At the r²SCAN level, CdZnSeTe (space group Pmm2) (-2.4% biaxial strain in the (100) plane) shows a softest optical mode frequency at q = 0 (negative if unstable) of 47.05 cm-1.

According to PET-OMat-S (machine-learned potential), Fe7Ni (space group C2/m) (-0.8% uniaxial strain along [100]) has an E(ε) − E(0) of 0.604 meV/atom and a stress along the uniaxial loading direction (positive for tension) of -2.126 GPa.

At the PBE+D3(BJ) level, HfZrTa2S8 (space group P2/m) (-2% uniaxial strain along [010]) shows a largest S–ligand distance in the first coordination shell of 2.552 Å and an average strain perpendicular to the loading direction of 0.308 %.

At the PW91 level, NaCd13 (space group Fm-3c, No. 226) (remark: doubtful) shows a DOS within ~0.4 eV of EF of 0.231 states/eV per atom.

According to LDA+SOC, Ni3Zn3Ge2 (space group Pmm2, No. 25) has a DOS within ~0.2 eV of EF of 0.370 states/eV per atom.

According to GGA-PBE, PbTi2SnS6 (space group P4/mmm, No. 123) has a cell volume per atom of 21.6 Å3/atom.

According to PET-OMat-S (machine-learned potential), ScTaO4 (space group P-4m2, No. 115) has a cell volume per atom of 10.8 Å3/atom.

According to GGA-PBEsol, PtNiGeSi (space group P21/m, No. 11) (fixed PtPdGeSi cell) has a calculated band gap of 0.00 eV.

According to PET-OMat-S (machine-learned potential), WNbAl6 (space group C2/m, No. 12) has an enthalpy of formation of -0.28 eV/atom.

At the PET-OMAD-S (machine-learned potential) level, beta-tridymite SiO2 ((11-20) plane strained biaxially by -3%, remaining dimensions unchanged) shows an E(ε) − E(0) of 33.33 meV/atom and an average of the two in-plane principal stresses (tension taken as positive) of -10.96 GPa.

According to LAK, WGeSi2O8 (space group C2/m) has a calculated lowest direct band-gap energy E_dir of 0.248 eV.

At the HSE level, ordered In0.75Ga0.25N (space group P3m1, No. 156) (+0.5% equibiaxial strain in (0001)) shows a calculated band gap of 1.00 eV.

At the GGA-PBEsol level, Fe3CoPd3 (space group Cm, No. 8) shows a calculated band gap of 0.00 eV.

At the GGA-PBE level, Er6Ni7Al16 (space group Fm-3m, No. 225) shows a cell volume per atom of 16.3 Å3/atom.

At the GGA-PBE level, AgInMo2O8 (space group I-4, No. 82) (under 10 GPa) shows a cell volume per atom of 11.6 Å3/atom.

According to PET-MAD-S 1.6 (machine-learned potential), LiCNS (space group P63mc) (remark: without LO-TO splitting) has a top zone-centre optical mode of 2136 cm-1.

According to rigid-ion Morse (force field), α-LiAlO2 (-1% equibiaxial strain in (0001)) has a cell volume per atom of 7.8 Å3/atom. Experimentally, unstrained LiAlO2 (P41212) has a volume of 10.43 Å³/atom (345 K, diffraction).

At the GGA-PBEsol level, TaTiV2O8 (space group Cm, No. 8) shows a total magnetic moment per atom of 0.25 Bohr magnetons per atom.

At the GGA-PBEsol level, Ag4TeO5 (space group P-1, No. 2) (+1% equibiaxial strain in (010)) shows a unit-cell edge length a of 6.075 Å, a cell length b of 6.234 Å, a lattice constant c of 8.522 Å, a D_calc of 7.606 g/cm3, a mean NN distance of 2.060 Å and a shortest bond length from Ag to its first coordination sphere of 2.078 Å.

At the MACE-MPA-0 (machine-learned potential) level, Sr2ZrPbO6 (space group Fm-3m, No. 225) shows an enthalpy of formation of -2.57 eV/atom.

At the GGA-PBEsol level, ZrCrN2 (space group P4/mmm, No. 123) shows a second-order elastic constant C12 of 168.5 GPa, a second-order elastic constant C13 of 93.49 GPa, a second-order elastic constant C33 of 557.5 GPa, a second-order elastic constant C44 of 115.6 GPa, a maximum spin magnetic moment on a single atom of 2.395 Bohr magnetons and a Hill-averaged Poisson ratio of 0.239.

At the PET-MAD-S 1.6 (machine-learned potential) level, CsPbBr2I (space group P4/mmm) (-1.6% uniaxial strain along [110]) shows an E(ε) − E(0) of 0.723 meV/atom and a stress along the uniaxial loading direction (positive for tension) of -0.319 GPa.

At the LAK level, TiTaC2 (space group R-3m) (+3% biaxial strain in the (0001) plane) shows a DOS within ~0.2 eV of EF of 0.277 states/eV per atom and a Fermi-surface average of vF of 7.100 10⁵ m/s.

At the PET-MAD-S 1.6 (machine-learned potential) level, ordered Mg0.25Zn0.75O (space group P3m1, No. 156) (uniaxial [0001] strain of -1%) shows a cell volume per atom of 11.8 Å3/atom.